Computed values

[AM05] Mo2Ti2Ge3Si5 (Amm2, No. 38): volume = 14.1 Å3/atom
[PET-OMat-S (machine-learned potential)] NiCoFe2B4 (Pm, No. 6), under biaxial strain of -2% in the (001) plane: ΔE vs. the undeformed cell = 8.296 meV per atom, average of the two in-plane principal stresses (tension taken as positive) = -8.548 GPa
[r²SCAN] GaBi2SbTe6, two-dimensional (2D) nanosheet, constrained to the Bi2InSbTe6 lattice: electron affinity χ = 4.46 eV
[DFT-LDA] Mo2S3Se (P-3m1): volume = 17.7 Å3/atom
[r2SCAN+D3(BJ)] β-bismuth(I) iodide: length of lattice vector a = 14.84 Å, b lattice parameter = 4.374 Å, lattice constant c = 10.62 Å, ρ = 6.820 g/cm3, mean NN distance = 3.080 Å, ∠(a, c) of the conventional cell = 108.4 deg; vs measured: a = 14.213, b = 4.423, c = 19.939 Å (single crystal, 295 K, single-crystal X-ray diffraction, on the paper's own axes)
[SevenNet-0 (machine-learned potential)] cotunnite-type strontium dihydride, under biaxial strain of -3.6% in the (001) plane: volume = 14.2 Å3/atom; vs measured: unstrained SrH2 (Pnma): volume = 14.93 Å³/atom (293 K, diffraction)
[GGA-PBEsol] Hf2N2O (Cm, No. 8), applied [010]–[100] shear of +2.25%: hole effective mass (harmonic mean over directions) = 1.271 m₀, ΔE vs. the undeformed cell = 2.683 meV per atom, σ_shear = 3.283 GPa
[GGA-PBEsol] SrFeCO2 (P4/mmm), +1.2% biaxial strain in the (100) plane: volume = 11.7 Å3/atom
[r²SCAN] famatinite-type Cu3AsSe4, at 1.5 GPa: density of states within about 0.2 eV of the Fermi energy = 0.237 states/eV per atom
[GGA-PBE] FeBC (P63mc, No. 186), (11-20) biaxial strain, ε_∥ = +1%, ε_⊥ = 0: net magnetic moment μ = 0.89 μB/atom
[PET-OMat-S (machine-learned potential)] Fe2ZnSe4 (Fd-3m, No. 227) (remark: not the ground state): volume = 19.2 Å3/atom
[GGA-PBEsol] Ga4Al2N5P (P3m1) (remark: doubtful: it includes the strain energy of another functional's geometry): heat of formation = -0.65 eV atom⁻¹
[SevenNet-l3i5+D3(BJ) (machine-learned potential)] NiPtTi2Ge2 (P-4m2, No. 115): stiffness matrix element C44 = 56.65 GPa, Hill-averaged Poisson ratio = 0.368, aggregate compressional wave velocity V_P = 5.239 km/s, transverse acoustic velocity v_T in polycrystalline form = 2.395 km/s, elastic-constant Debye temperature T_D = 319.6 K
[SevenNet-0 (machine-learned potential)] Ba2TiRuO6 (Pmm2), +0.75% shear strain between [010] and [100]: ΔE vs. the undeformed cell = 0.193 meV per atom, σ_shear = 0.622 GPa
[GGA-PBE] FeMn3C3 (Cmcm, No. 63): maximum local spin moment = 2.350 μB
[PBE+D3(BJ)] CdPTe3 (C2/m), +1.2% biaxial strain in the (001) plane: length of lattice vector a = 7.049 Å, b lattice parameter = 12.21 Å, lattice constant c = 7.403 Å, ρ = 5.771 g/cm3, mean NN distance = 2.531 Å, d_min(Cd–first shell) = 3.007 Å
[PET-OMat-S (machine-learned potential)] WZ indium monophosphide: modulus of rigidity (Hill average) = 31.44 GPa, E_Hill = 79.78 GPa, stiffness matrix element C11 = 102.1 GPa, stiffness matrix element C12 = 41.34 GPa, stiffness matrix element C13 = 27.71 GPa, stiffness matrix element C33 = 120.0 GPa; vs measured: InP (F-43m): shear modulus = 34 GPa; InP (zincblende, F-43m): Young's modulus = 92 GPa (single crystal, 300 K, any direction within (111) plane, derived from measured elastic constants, ultrasound velocity)
[r²SCAN] delta-SnAu (P63/mmc, No. 194), under biaxial strain of +3% in the (10-10) plane: volume = 23.5 Å3/atom; vs measured: unstrained SnAu (P63/mmc): volume = 22.35 Å³/atom (diffraction)
[GW (G0W0 from PBE)] ZnCdMgO3 (P3m1, No. 156): calculated lowest direct band-gap energy E_dir = 2.372 eV
[GGA-PBE] CsGeI2Br (Pmmm, No. 47): CBM effective mass = 0.21 m₀
[DFT-LDA] Hf2SSeTe2 (P3m1) (remark: doubtful: it includes the strain energy of another functional's geometry): heat of formation = -1.01 eV atom⁻¹
[GGA-PBEsol] ordered In0.75Ga0.25P (R3m, No. 160): heat of formation = -0.23 eV atom⁻¹
[GGA-PBE] NaGeNO (Pca21, No. 29), applied [001]–[010] shear of +1.5%: ΔE vs. the undeformed cell = 0.387 meV per atom, σ_shear = 0.604 GPa
[PET-OMat-S (machine-learned potential)] RuCoNi2Si8 (P2/m): heat of formation = -0.37 eV atom⁻¹
[DFT-LDA] NbCrS4, two-dimensional (2D) nanosheet (remark: not the ground state): electron work function = 5.62 eV
[MACE-MPA-0 (machine-learned potential)] Ti3TaSi4 (Pmmm, No. 47), under biaxial strain of -1.2% in the (100) plane: volume = 14.7 Å3/atom
[rigid-ion Morse (force field)] SnMg2GeO6 (R3, No. 146): volume = 10.7 Å3/atom
[HSE06@PBE] ordered Ga0.5In0.5N (P-62m, No. 189): calculated E_gap = 1.36 eV; vs measured: Ga0.5In0.5N (alloy, wurtzite, P63mc): band gap = 1.75 eV (film, 295 K, optical absorption)
[GGA-PBE] ordered Na0.25Rb0.75H (Pmmm, No. 47) (remark: doubtful): hole effective mass (harmonic mean over directions) = 0.878 m₀
[MACE-MPA-0 (machine-learned potential)] cubic double perovskite MoZnSr2O6, under biaxial strain of +1.5% in the (110) plane: volume = 13.2 Å3/atom; vs measured: unstrained MoZnSr2O6 (I4/m): volume = 12.46 Å³/atom (diffraction)
[GGA-PBEsol] RuNi2Si6 (Immm): ρ = 5.246 g/cm3, mean NN distance = 2.348 Å, length of lattice vector a = 3.812 Å, b lattice parameter = 5.540 Å, lattice constant c = 11.60 Å, average nearest-neighbor distance at the 8-coordinate Ru site = 2.426 Å
[GGA-PBEsol] Ta8Nb2C5 (C2/m): volume = 13.7 Å3/atom